Simulation summary

1. Na4CuTl3 (P-4m2): DFT-PBEsol computed band gap 0.00 eV
2. rutile TiO2 (P4_2/mnm), biaxially strained by +3% in the (100) plane: GW (G0W0@LDA) computed band gap 2.97 eV [observed: unstrained TiO2 (rutile, P42/mnm): band gap = 3.0 eV]
3. Ga3Al3P5As (Pmm2), -0.5% strain applied along the [100] axis: DFT (LDA) computed band gap 1.22 eV
4. rhombohedral BaTiO3 (R3m), uniaxial ε_[0001] = +2%, ε_⊥ = 0: DFT-HSE06 computed band gap 4.17 eV [observed: unstrained BaTiO3 (perovskite, P4mm): band gap = 3.3 eV (approximate)]
5. CaCO3 (Pnma), +1.6% biaxial strain in the (001) plane, other dimensions held: HSE06@PBE computed band gap 7.04 eV
6. KNaFeF4 (Amm2): PBE0 (remark: doubtful: the run may have ended in a false, metastable or unconverged electronic or spin state) computed band gap 3.78 eV
7. Mg3PAs (Pmm2), biaxially strained by -1.5% in the (010) plane: GW (G0W0@PBE) computed band gap 1.86 eV
8. tetragonal PbTiO3 (P4mm): GW (G0W0@PBE) computed band gap 3.22 eV
9. high quartz (SiO2), biaxially strained by +1% in the (0001) plane: WC computed band gap 5.73 eV [observed: unstrained SiO2 (amorphous, fused silica): band gap = 9.0 eV (298 K)]
10. double perovskite Cs2AgInBr6, at 1.5 gigapascals: DFT-HSE06 computed band gap 1.13 eV [observed: Cs2AgInBr6 (Fm-3m) at ambient pressure: optical gap = 2.36 eV (powder, diffuse reflectance)]
11. Sn4S2SeTe (Pm), biaxially strained by +0.5% in the (100) plane: PBE0@PBE computed band gap 1.48 eV
12. Sn3Si7 (R3m): PW91 computed band gap 0.00 eV
13. Sn2SSe (Pmm2), -0.75% uniaxial strain along [001]: AM05 computed band gap 0.00 eV
14. cubic LaTiO3: DFT (LDA) computed band gap 0.00 eV [observed: LaTiO3 (phase not stated): band gap = 0.2 eV (antiferromagnetic insulating state, below 125 K)]
15. Al2SeS (P-6m2): HSE06@PBE computed band gap 1.94 eV
16. GeHfO4 (Cmmm), with the lattice vectors of GeTiO4: PBE0 computed band gap 4.40 eV
17. GeSiO4 (Cmmm), on the lattice of SnSiO4: PBE+U computed band gap 0.85 eV
18. TiSe2, 2D sheet, with the lattice vectors of GeSe2: rev-vdW-DF2 computed band gap 0.00 eV
19. rocksalt AgCl: GW (G0W0@PBE) computed band gap 2.13 eV [observed: band gap = 3.2 eV (298 K)]
20. Ge2SnN4 (R3m): PBE0 computed band gap 2.62 eV
21. 4H-SiC (P6_3mc): DFT-PBE computed band gap 2.21 eV [observed: band gap = 3.26 eV (4H, indirect)]
22. SnGeO4 (P2/c), -3.6% (100) biaxial strain, out-of-plane dimension fixed: DFT (LDA) computed band gap 2.51 eV
23. YScInN3 (Imm2): PBEsol0 computed band gap 2.93 eV
24. GeSe, sheet: DFT-r2SCAN computed band gap 1.06 eV
25. ZrTiS4 (P-4m2): DFT-HSE06 computed band gap 1.03 eV
26. Mg2Cd4ZnSe7 (R3m), uniaxial ε_[0001] = +3%, ε_⊥ = 0: DFT-PBEsol computed band gap 0.73 eV
27. Bi3Se4Br (C2/m): PBE+D3(BJ) computed band gap 0.98 eV
28. AgNCO (R3m): HSE06@PBE computed band gap 3.25 eV
29. KLaSn2Se6 (P4/mmm): WC computed band gap 0.00 eV
30. cubic CsPbBr3 (Pm-3m): GW (G0W0@PBE) computed band gap 2.63 eV
31. hexagonal FeTe (P63/mmc): DFT-PBEsol (remark: doubtful) computed band gap 0.00 eV
32. WMo3S8 (Pmm2), biaxially strained by +1% in the (010) plane: DFT (LDA) computed band gap 0.73 eV